compound  space group  system  measured  theory  remark  result
Zr2CN  P4mm  -  -  vdW-DF-cx  doubtful: it includes the strain energy of another functional's geometry  E_f -1.5 eV per atom
tetragonal AuCuSb2Se4  No. 82  -  -  PBEsol  -  volume per atom 28 Å³/atom
rhombohedral SrPdZnGa  No. 160  -  -  PBEsol  -  elastic constant C13 22.87 GPa; elastic constant C33 79.49 GPa; elastic constant C44 12.91 GPa; free-carrier plasma energy averaged over all directions 4.691 eV; in-plane Drude plasma frequency 5.466 eV; unscreened plasma frequency along c 2.502 eV
tetragonal Zn4SSe2Te  No. 121  -3% strain applied along the [001] axis  -  r2SCAN  without LO-TO splitting  ω_max(Γ) 296 cm⁻¹
rhombohedral BaSrBiSbO6  No. 146  -  -  r2SCAN  -  softest optical mode frequency at q = 0 (negative if unstable) 56.56 cm⁻¹
monoclinic Cs2K2Cd4AsP3  No. 8  -  -  HSE06  -  shortest Cd–neighbor distance in the first coordination shell 2.522 Å; longest Cd bond length in the first coordination shell 2.625 Å
monoclinic LuClI2  No. 11  -  -  HSE06+D3(BJ)  -  E_f -2.1 eV per atom
NaRa2O6Br  Fm-3m  -  -  LDA  -  birefringence (ne − no) 0.000
tetragonal Fr5CuO2Po  No. 123  -  -  r2SCAN  -  volume per atom 41 Å³/atom
hexagonal Nb4AlSnC2  No. 187  -  -  PBEsol  -  elastic constant C33 278.4 GPa; elastic constant C44 124.1 GPa; ν_VRH 0.252; speed of sound (longitudinal, polycrystalline) 6.452 km s⁻¹; shear sound speed (polycrystalline) 3.717 km s⁻¹; Debye temperature from elastic constants 499.0 K
cubic CrAl4  No. 229  -  -  LDA  without LO-TO splitting  ω_max(Γ) 430 cm⁻¹
BaScCuTe3  Cmcm  -  -  r2SCAN  -  compression modulus 42 GPa
tetragonal Sc2RuPd  No. 123  -  -  PBEsol  -  intrinsic resistivity at 300 K 6 μΩ·cm
monoclinic Sr2Cd4AlInSi2  No. 5  at 1 GPa  -  PBEsol  -  softest optical mode frequency at q = 0 (negative if unstable) 49.65 cm⁻¹
tetragonal WNb2Si2  No. 127  -  -  PBEsol  -  E_f -0.6 eV per atom
La2SbSe  R-3m  -  -  PBEsol  -  compression modulus 66 GPa
trigonal Al6As5Sb  No. 156  under biaxial strain of -3% in the (0001) plane  -  GFN1-xTB (tight binding)  -  strain energy per atom 17.06 meV per atom; mean in-plane stress σ∥ (positive = tensile) -4.270 GPa
monoclinic SrCaY2Au4Zn4  No. 12  under biaxial strain of +1.2% in the (001) plane  -  r2SCAN  doubtful: the average over energy may be far from the value at the Fermi level itself, and can even change the other way  density of states N(E) averaged over approximately EF ± 0.4 eV 0.584 states/eV per atom
rhombohedral ScZnAlO4  No. 160  uniaxial ε_[0001] = -3.6%, ε⊥ = 0  -  HSE06  -  calculated Eg 5.3 eV
rhombohedral CdInSbSe  No. 160  -  -  SevenNet-l3i5 (machine-learned potential)  -  softest optical mode frequency at q = 0 (negative if unstable) 31.99 cm⁻¹
rhombohedral Sc3GaAlN5  No. 160  -3% strain applied along the [0001] axis  -  PBEsol  without LO-TO splitting  ω_max(Γ) 776 cm⁻¹
tetragonal Pb3In2O5Se  No. 123  -  -  PBEsol  -  softest optical mode frequency at q = 0 (negative if unstable) -156.5 cm⁻¹
orthorhombic CsAg2Cl3  No. 71  -  -  PBEsol  -  volume per atom 27 Å³/atom
trigonal BaPb2Te3  No. 164  -  -  HSE06  -  calculated Eg 1.8 eV
rhombohedral InGa5Al2P8  No. 160  -  -  PET-OMAD-S (machine-learned potential)  -  volume per atom 21 Å³/atom
monoclinic Ag2FeInO4  No. 12  -  -  LDA  -  highest spin moment of any atom 3.630 Bohr magnetons
RuRh4Al5  P4/mmm  -  -  PBEsol  -  compression modulus 214 GPa
ZnO  F-43m  +1.5% uniaxial strain along [001]  unstrained ZnO (P63mc): volume = 11.80 Å³/atom (diffraction)  PBEsol  -  volume per atom 12 Å³/atom
rhombohedral Al3B2As5  No. 160  at the lattice parameters of Al3B2P5  -  r2SCAN  -  calculated Eg 0.8 eV
TaCo  Cmcm  -  -  LDA  -  volume per atom 14 Å³/atom
triclinic Li2CaMgBr4Cl2  No. 1  -  -  r2SCAN  -  electron band mass 0.37 m0
Nb2V3Fe  R-3m  -1.5% biaxial strain in the (0001) plane  -  HSE06  -  volume per atom 14 Å³/atom